First-principles data

[DFT (r2SCAN)] cubic ZrRh [Pm-3m]: plasma frequency = 6.97 eV, rms Fermi velocity = 5.97 ×10⁵ m/s, resistivity times mean free path = 6.19 ×10⁻¹⁶ Ω m²
[DFT (r2SCAN)] SrCa4Mg5 [P4/mmm]: plasma frequency = 5.09 eV, rms Fermi velocity = 6.36 ×10⁵ m/s, resistivity times mean free path = 12.9 ×10⁻¹⁶ Ω m², lowest plasma frequency = 4.89 eV, highest plasma frequency = 5.18 eV, resistivity times mean free path along best axis = 12.5 ×10⁻¹⁶ Ω m²
[DFT (r2SCAN)] monoclinic Ni4Ge3Si [Pm]: plasma frequency = 5.24 eV, rms Fermi velocity = 7.11 ×10⁵ m/s, resistivity times mean free path = 13.2 ×10⁻¹⁶ Ω m², lowest plasma frequency = 4.93 eV, highest plasma frequency = 5.41 eV, resistivity times mean free path along best axis = 11.5 ×10⁻¹⁶ Ω m²
[r2SCAN+rVV10] Nb2PtSe2S4 [C2/m]: plasma frequency = 2.32 eV, rms Fermi velocity = 5.50 ×10⁵ m/s, resistivity times mean free path = 52.2 ×10⁻¹⁶ Ω m², lowest plasma frequency = 0.35 eV, highest plasma frequency = 3.82 eV, resistivity times mean free path along best axis = 20.1 ×10⁻¹⁶ Ω m²
[r2SCAN+rVV10] monoclinic PaSe2S [P2_1/m]: plasma frequency = 2.75 eV, rms Fermi velocity = 3.69 ×10⁵ m/s, resistivity times mean free path = 34.0 ×10⁻¹⁶ Ω m², lowest plasma frequency = 0.18 eV, highest plasma frequency = 4.64 eV, resistivity times mean free path along best axis = 13.8 ×10⁻¹⁶ Ω m²
[DFT (r2SCAN)] MnZr4S8 [F-43m]: plasma frequency = 2.24 eV, rms Fermi velocity = 2.91 ×10⁵ m/s, resistivity times mean free path = 31.1 ×10⁻¹⁶ Ω m²
[DFT (r2SCAN)] monoclinic Sc2VCo2 [C2/c]: plasma frequency = 2.21 eV, rms Fermi velocity = 1.91 ×10⁵ m/s, resistivity times mean free path = 21.4 ×10⁻¹⁶ Ω m², lowest plasma frequency = 1.76 eV, highest plasma frequency = 2.81 eV, resistivity times mean free path along best axis = 14.7 ×10⁻¹⁶ Ω m²
[DFT (r2SCAN)] cubic PdSe2: plasma frequency = 3.49 eV, rms Fermi velocity = 4.02 ×10⁵ m/s, resistivity times mean free path = 18.4 ×10⁻¹⁶ Ω m²
[DFT (r2SCAN)] epsilon-NbN: plasma frequency = 5.43 eV, rms Fermi velocity = 4.21 ×10⁵ m/s, resistivity times mean free path = 7.60 ×10⁻¹⁶ Ω m², lowest plasma frequency = 5.31 eV, highest plasma frequency = 5.66 eV, resistivity times mean free path along best axis = 6.72 ×10⁻¹⁶ Ω m² [experiment: NbN (Fm-3m): plasma energy = 10.6 eV (film, ellipsometry)]
[DFT (r2SCAN)] cubic Ba2InIrO6 [Fm-3m]: plasma frequency = 1.09 eV, rms Fermi velocity = 1.40 ×10⁵ m/s, resistivity times mean free path = 68.8 ×10⁻¹⁶ Ω m², spin polarisation of current = -100 %
[DFT (r2SCAN)] monoclinic PtAgAu [C2/m]: plasma frequency = 5.66 eV, rms Fermi velocity = 7.45 ×10⁵ m/s, resistivity times mean free path = 12.4 ×10⁻¹⁶ Ω m², lowest plasma frequency = 5.10 eV, highest plasma frequency = 6.34 eV, resistivity times mean free path along best axis = 11.0 ×10⁻¹⁶ Ω m²
[DFT (r2SCAN)] tetragonal YPtIn5 [P4/mmm]: plasma frequency = 5.50 eV, rms Fermi velocity = 8.61 ×10⁵ m/s, resistivity times mean free path = 14.6 ×10⁻¹⁶ Ω m², lowest plasma frequency = 4.13 eV, highest plasma frequency = 6.07 eV, resistivity times mean free path along best axis = 12.2 ×10⁻¹⁶ Ω m²